Computed values

Q: What does GW (G₀W₀@r²SCAN) give for the Y_Sr defect in SrSc₂TiO₆ (Pmn2₁) (1 in 4)?
A: The calculated largest E_g near the Fermi energy is 3.272 eV and the calculated ε(lowest unoccupied) − ε(highest occupied) is 1.827 eV.

Task: estimate the DFT-LDA result for Ge₈S₃Se₄Te (Cm).
Answer: calculated largest E_g near the Fermi energy 0.210 eV and calculated ε(lowest unoccupied) − ε(highest occupied) 0.210 eV

Q: What does r²SCAN+D3(BJ)-ATM give for the As_S defect (next to 1 Ag, 1 Ge and 2 Rh) in AgRhGeS₄ (Imma) (1 in 16) (remark: doubtful: the moment doesn't fit the electron count, so bands are partly filled on this k-mesh)?
A: The calculated largest E_g near the Fermi energy is 0.552 eV and the calculated ε(lowest unoccupied) − ε(highest occupied) is 0.000 eV.

Task: estimate the HSE06 hybrid DFT result for Pb₅S₂Se₃ (C2/m).
Answer: calculated largest E_g near the Fermi energy 0.790 eV and calculated ε(lowest unoccupied) − ε(highest occupied) 0.790 eV

Task: estimate the DD-r²SCANH result for the As_Zn defect (site 1 of 2) in Zn₃Ta₂O₈ (C2/c) (1 in 6) (remark: doubtful).
Answer: calculated largest E_g near the Fermi energy 2.464 eV
Experiment gives undoped Zn3Ta2O8 (C2/c) a band gap of 4.5 eV (powder, UV-Vis diffuse reflectance).

Task: estimate the DFT (PBEsol) result for Hf₃Ni₄As₄ (Fmm2).
Answer: calculated largest E_g near the Fermi energy 0.501 eV and calculated ε(lowest unoccupied) − ε(highest occupied) 0.501 eV

Q: What does DD-RSH-CAM give for the P_O defect in AlVO₄ (F4̄3m) (1 in 16) (remark: doubtful)?
A: The calculated largest E_g near the Fermi energy is 4.728 eV.

Q: What does DFT (PBEsol) give for LiInP₂O₇ (P2₁)?
A: The calculated largest E_g near the Fermi energy is 4.196 eV and the calculated ε(lowest unoccupied) − ε(highest occupied) is 4.196 eV.

Q: What does DFT (PBEsol) give for the As_Te defect (site 1 of 4) in a sheet of Sb₂STe₂ (1 in 8)?
A: The calculated largest E_g near the Fermi energy is 0.742 eV and the calculated ε(lowest unoccupied) − ε(highest occupied) is 0.000 eV.

Q: What does DFT (PBEsol) give for CaBi₂ZrO₆ (R3)?
A: The calculated largest E_g near the Fermi energy is 3.148 eV and the calculated ε(lowest unoccupied) − ε(highest occupied) is 3.148 eV.

Q: What does GW (G₀W₀@HSE06) give for the neutral Va_Te defect in Zn₃S₂Te (Imm2) (30-atom cell)?
A: The calculated largest E_g near the Fermi energy is 3.162 eV and the calculated ε(lowest unoccupied) − ε(highest occupied) is 3.162 eV.

Q: What does B3LYP give for the Ce_W defect in tetragonal WO₃ (P4/ncc) (25% Ce)?
A: The calculated largest E_g near the Fermi energy is 0.475 eV, the calculated ε(lowest unoccupied) − ε(highest occupied) is 0.000 eV and the largest local spin magnetic moment μ_spin is 0.305 Bohr magnetons.
Experimentally, undoped WO3 (phase not stated) has a band gap of 2.8 eV (orthorhombic).